First-principles data

At the DFT-PBE level, ordered Sn0.25Ge0.125Si0.625 (Cm, monoclinic) (+2% strain applied along the [100] axis) shows an atomic volume of 24.7 Å³/atom.
According to DFT-PBEsol, Mo3VC2 (Pc, monoclinic) (ε_biax = +2% in the (001) plane) has an atomic volume of 12.1 Å³/atom.
According to SevenNet-l3i5 (machine-learned potential), NbTaLi2O6 (R3, rhombohedral) (ε_biax = -1.5% in the (0001) plane) has an atomic volume of 11.4 Å³/atom.
At the MACE-MPA-0+D3(BJ) (machine-learned potential) level, TiMg4SiO8 (F-43m, cubic) shows an atomic volume of 10.1 Å³/atom.
According to DFT-PBE, CuO (P42/mmc, tetragonal) (-1.2% strain applied along the [001] axis) has an atomic volume of 11.2 Å³/atom. Experimentally, unstrained CuO (C2/c) has a volume of 9.85 Å³/atom (diffraction).
According to revPBE, Cu5Ni3 (P2/m, monoclinic) (ε_biax = +1.5% in the (010) plane) has an atomic volume of 12.0 Å³/atom.
At the DFT-PBE level, Co3Mo3Ti2 (Amm2, orthorhombic) shows an atomic volume of 13.9 Å³/atom.
According to PET-MAD-S 1.6 (machine-learned potential), AlAuN2 (R3m, rhombohedral) has an atomic volume of 12.5 Å³/atom.
At the MACE-MPA-0 (machine-learned potential) level, ordered Sn0.25Si0.25Ge0.5 (P3m1, trigonal) (at 1.5 gigapascals) shows an atomic volume of 24.8 Å³/atom.
At the SevenNet-0 (machine-learned potential) level, HgSbTe2 (P-6m2, hexagonal) shows an atomic volume of 37.9 Å³/atom.
According to DFT-PBEsol, Pb3MgSnS5 (I4mm) (+2% biaxial strain in the (100) plane) has an atomic volume of 24.7 Å³/atom.
At the DFT (r2SCAN) level, hexagonal WN (P-6m2, hexagonal) shows an atomic volume of 10.3 Å³/atom. When it is measured, the volume is 10.23 Å³/atom (diffraction).
At the PBE+D3 level, In2Ba2O5 (Ima2, orthorhombic) shows an atomic volume of 17.8 Å³/atom. When it is measured, the volume is 16.97 Å³/atom (diffraction).
At the PET-OMat-S (machine-learned potential) level, Ni3PtGe4 (Pm, monoclinic) (ε_biax = +3% in the (001) plane) shows an atomic volume of 14.8 Å³/atom.
According to DFT-PBEsol, Pb3Sr (Pm-3m, cubic) (ε_biax = +2% in the (111) plane) has an atomic volume of 30.9 Å³/atom. As measured, unstrained Pb3Sr (P4/mmm) has a volume of 30.84 Å³/atom (diffraction).
At the rVV10 level, MoZrSe4 (P-6m2, hexagonal) shows an atomic volume of 23.7 Å³/atom.